Crystal	Space group	System	Method	Remark	Result	experimental value
Sn3PbSe2Te2	Fmm2	-	r²SCAN	-	ΔEf -0.4 eV atom⁻¹	-
Au6CuIn3	R-3	Ga substituting for Au (next to 5 Au, 1 Cu and 5 In), 1 in 24	MACE-MPA-0 (machine-learned potential)	-	ΔE_sub 0.0 eV	-
MgCd5S6	R3	-	PBEsol+D3(BJ)	-	calculated widest gap in the density of states around EF 1.369 eV; calculated energy of the lowest unoccupied state relative to the highest occupied state 1.369 eV	-
trirutile magnesium tantalate	-	Sn_Ta, 1/8 substitution	HSE	doubtful: it includes the strain energy of another functional's geometry	ΔE_sub 7.5 eV	-
NbCo2Te3	P21/m	Va_Co[0] (9-fold site), 24-atom cell, chemical potentials of the pure elements	r2SCAN+rVV10	-	defect formation enthalpy ΔHf 0.4 eV	-
Sn2S3Te	-	sheet	r²SCAN	doubtful	E_vac − E_CBM 5.7 eV	-
Mg15AlPt8	Imm2	-	r2SCAN+D3(BJ)	-	N(E) within ~0.4 eV of EF 0.301 states/eV per atom	-
1T-palladium ditelluride	-	Zr_Pd, 1/9 substitution	GGA-PBEsol	-	unit cell dimension c 5.176 Å; ⟨d⟩ from the doped site to its 6 NNs 2.869 Å; atomic volume change ΔΩ/Ω0 1.581 %	-
SnPtS2Se2	Cm	-	r2SCAN+D3(BJ)	-	directionally averaged hole effective mass (harmonic mean) 0.470 m₀	-
Hf2SnSe6	P-31m	nanosheet, 4 layers thick	rVV10	-	energy of cleavage 0.4 J/m^2	-
c-hafnium(IV) nitride	-	Mn_Hf, Mn doping level: 8.33%	AM05+U+SOC	doubtful: the moment doesn't fit the electron count, so bands are partly filled on this k-mesh	total magnetization of the cell 4.017 Bohr magnetons; largest atomic spin magnetic moment 3.884 Bohr magnetons; magnitude of the largest atomic orbital magnetic moment 0.013 Bohr magnetons	-
A15 Nb3Ga	Pm-3n	-	HSE	-	atomic volume 17 Å3/atom	volume 17.21 Å³/atom (diffraction)